[rev-vdW-DF2] ordered Sn0.5Ge0.5Se (Cmc21): calculated smallest direct gap = 0.296 eV
[PBE] BaSrTi2O6 (P4/mmm), +2.4% uniaxial strain along [100]: calculated smallest direct gap = 1.880 eV; vs measured: BaSrTi2O6 (alloy, Pm-3m): smallest direct gap 3.96 eV (film, optical transmittance)
[LDA] Na4BN2Cl (P4/mmm): calculated smallest direct gap = 1.144 eV
[HSE03] Ga10P8SbAs (Pm): calculated smallest direct gap = 0.955 eV
[HSE06] In2AlSbAs2 (Imm2): calculated smallest direct gap = 1.001 eV
[PBE] HfTiSi2O8 (I-4m2): calculated smallest direct gap = 2.623 eV
[HSE06@PBE] NaLiAl2O4 (C2/m): calculated smallest direct gap = 7.454 eV
[optB88-vdW] TiSiC2 (P3m1), -3% uniaxial strain along [0001], other dimensions held: calculated smallest direct gap = 1.476 eV
[HSE06@PBE] InGaAl2N4 (P-42m), +2% uniaxial strain along [100], other dimensions held: calculated smallest direct gap = 2.755 eV
[HSE06] CuTaS3 (Pnma): calculated smallest direct gap = 1.088 eV; vs measured: band gap 1.24 eV (photoluminescence)
[PBE0@PBE] In3Ga2AlP6 (Cm), +2% uniaxial strain along [100], other dimensions held: calculated smallest direct gap = 2.167 eV
[r²SCAN+D3(BJ)] ordered Al0.5Ga1.5O3 (R3), +3% biaxial strain in the (0001) plane: calculated smallest direct gap = 3.173 eV; vs measured: Al0.5Ga1.5O3 (alloy, monoclinic beta, C2/m): band gap 5.15 eV (film, XPS energy loss onset)